Computed values

Crystal  Space group  System  Theory  Mean atomic volume [Å³ per atom]  expt.
KNaCaSn  P4/nmm, No. 129  -  DFT-r2SCAN  31.3  -
Mg(ClO4)2  I-4m2  -  DFT-r2SCAN  11.7  Mg(ClO4)2 (P21/c): volume 12.82 Å³/atom (296 K, diffraction)
Rb2AuTaS4  C2  -  r²SCAN+rVV10  28.4  -
RbTiF₅  P4/mmm, No. 123  -  r²SCAN+U  17.8  -
Lu₂FeO₄  I4₁/amd, No. 141  -  r²SCAN+U  13.7  -
Cu2TiO3  C2/m  -  DFT-HSE06  13.2  -
C2H11P2O2N  Cm  -  r²SCAN+D4  10.4  -
YCuGe  P63/mmc  -  DFT-r2SCAN  19.1  -
Li₃PrAs₂  P3̄m1, No. 164  -  DFT-r2SCAN  18.8  -
NaCo2O4  C2/m  -  r²SCAN+U  10.8  -
Cs₂LiNbS₄  Fddd, No. 70  -  r²SCAN+rVV10  31.6  Cs2LiNbS4 (P-1): volume 30.37 Å³/atom (diffraction)
Li₃PS₄ (lithium thiophosphate)  P4̄3m, No. 215  -  DFT-r2SCAN  19.6  -
Cs₂PbCdF₆  Fm3̄m, No. 225  -  DFT-PBE  21.1  -
MoF₅ (molybdenum pentafluoride)  C2/m, No. 12  -  r²SCAN+U  14.6  volume 14.65 Å³/atom (diffraction)
barium monoferrite (BaFe₂S₄)  -  -  DFT-PBE  22.2  -
Fe₅Co₇Si₈  P2/m, No. 10  -  DFT-r2SCAN  10.6  -
CsRbO  Pmn2₁, No. 31  -  DFT-r2SCAN  28.9  -
BaFe₂O₆  P3̄1m, No. 162  -  r²SCAN+U  13.4  -
Cs2NbOBr5  Cmcm  -  DFT-r2SCAN  34.3  -
TiMoCrB₆  R3m, No. 160  NSP calculation  DFT-r2SCAN  8.5  -
ordered ZrI₀.₅Br₂.₅  Amm2, No. 38  -  r²SCAN+rVV10  32.3  -
NaAlS₂  I4̄2d, No. 122  -  r²SCAN+rVV10  22.1  -
Co2F7  Cm  -  r²SCAN+U  13.1  -
HB₂O₂  I4̄2d, No. 122  -  DFT-PBE  32.7  -